Calculated properties

| compound | symmetry | system | functional | remark | result | observed |
|---|---|---|---|---|---|---|
| hexagonal Cu$_6$Mg$_6$Ca | P6/mmm | neutral Mg monovacancy (V$_\text{Mg}$) (15-fold site), 39-atom supercell, referenced to the pure elements | HSE | doubtful: it includes the strain energy of another functional's geometry | formation energy 1.6 eV | - |
| monoclinic ordered In$_{0.25}$Al$_{0.75}$As$_{0.75}$Sb$_{0.25}$(010) surface | Cm | 6.3 Å slab | HSE | - | calculated band gap 0.9 eV | - |
| monoclinic Cr$_2$MnAg$_2$S$_6$(010) surface | C2/m | 15.4 Å slab | HISS | doubtful: it includes the strain energy of another functional's geometry | surface energy 0.7 J/m² | - |
| tetragonal InPd$_2$Hf | P4/mmm | neutral Pd monovacancy (V$_\text{Pd}$), 32-atom supercell | r²SCAN | - | density of states within about 0.4 eV of the Fermi level 0.471 states/eV per atom | - |
| tetragonal Bi$_4$Sc$_5$Te(100) surface | I4/m | 9.3 Å slab | GGA-PBEsol | - | work function 4.0 eV | - |
| tetragonal ordered In$_{0.125}$Ga$_{0.5}$Al$_{0.375}$P | P$\bar{4}$2m | Ge incorporated on the P sublattice (Ge$_\text{P}$) (next to 1 Al, 2 Ga and 1 In), 1-in-16 replacement | LDA | doubtful: it includes the strain energy of another functional's geometry | substitution energy 1.6 eV | - |
| CoFCl | P21/m | sheet, 1 layer | rVV10 | - | electron affinity 5.9 eV | - |
| orthorhombic AlIrLa | Pnma | neutral Al antisite on the La site (Al$_\text{La}$), 24-atom supercell, referenced to the pure elements | r²SCAN | - | formation energy 1.2 eV | - |
| orthorhombic K$_4$Ag$_2$SbBi | Amm2 | neutral K monovacancy (V$_\text{K}$) (site 2 of 2), 32-atom supercell, referenced to the pure elements | HSE | doubtful: it includes the strain energy of another functional's geometry | formation energy 1.9 eV | - |
| ZrCrMo5P4 | Amm2 | - | SevenNet-l3i5 (machine-learned potential) | - | bulk modulus 214 GPa | - |
| orthorhombic AlGeTe$_3$ | Cmc2$_1$ | 2D sheet, 1-layer slab | LDA | - | density of states within about 0.2 eV of the Fermi level 0.422 states/eV per atom | - |
| trigonal VWTa$_2$S$_8$ | P3m1 | Sb incorporated on the S sublattice (Sb$_\text{S}$) (site 6 of 8), 1-in-24 replacement | HISS | - | net spin moment of the cell 8.762 μB; largest spin moment on one atom 1.212 μB | - |
| hexagonal NiPt$_3$ | P$\bar{6}$m2 | neutral Ni antisite on the Pt site (Ni$_\text{Pt}$) (next to 12 Pt), 36-atom supercell | GGA-PBEsol | - | density of states within about 0.4 eV of the Fermi level 1.571 states/eV per atom; spin polarisation near the Fermi level -39.83 %; net spin moment of the cell 15.07 μB; largest spin moment on one atom 0.886 μB | - |
| trigonal Ru$_2$SrO$_6$(11$\bar{2}$0) surface | P$\bar{3}$1m | 10.5 Å slab | HSE | doubtful: the k-points may have missed a band edge, or a crossing of bands | calculated band gap 0.2 eV | bulk Ru2SrO6 (P-31m): band gap = 0.4 eV (single crystal, 10 K, Ru L3 RIXS) |
| BaCaAsF | - | (101) film, about 8 Å thick (on the ordered crystal's own axes) | GGA-PBEsol | - | electron affinity 2.0 eV | - |
| tetragonal VNbGa$_4$P$_2$O$_{16}$ | I$\bar{4}$ | - | PBEsol0 | - | calculated band gap 6.3 eV | - |
| MgAgAs-type PtLuSb | - | As incorporated on the Sb sublattice (As$_\text{Sb}$), 1-in-8 replacement | PET-OMat-S (machine-learned potential) | - | substitution energy 0.3 eV | - |
| tetragonal WNb(100) surface | P4/nmm | 11.3 Å slab | LDA | doubtful: it includes the strain energy of another functional's geometry | surface energy 3.1 J/m² | - |
| tetragonal Sn$_4$Pt$_4$Ba$_3$ | I$\bar{4}$2m | - | HISS | - | density of states within about 0.4 eV of the Fermi level 0.534 states/eV per atom | - |
| monoclinic Al$_2$GaTi$_3$(100) surface | C2/m | 8.4 Å slab | GGA-PBEsol | - | work function 4.0 eV | - |
| orthorhombic Au$_3$Pt | Pmm2 | neutral Au monovacancy (V$_\text{Au}$) (site 3 of 3), platinum-rich, 32 atoms/cell | r²SCAN+rVV10 | - | formation energy 0.9 eV | - |
| tetragonal OsCs$_2$Cl$_5$Br(100) surface | I4mm | 14.6 Å slab | SevenNet-l3i5 (machine-learned potential) | - | surface energy 0.1 J/m² | - |
| InFeIr2O7 | Imma | - | PBEsol+SOC | not the ground state | magnetic moment 0.3 μB per atom | - |
| orthorhombic ordered Sc$_{0.25}$In$_{0.5}$Al$_{0.25}$N | Amm2 | neutral native In interstitial (In$_\text{i}$), 32-atom supercell | HSE | - | calculated widest gap near the Fermi level 1.488 eV; calculated gap between filled and empty levels 0.000 eV | - |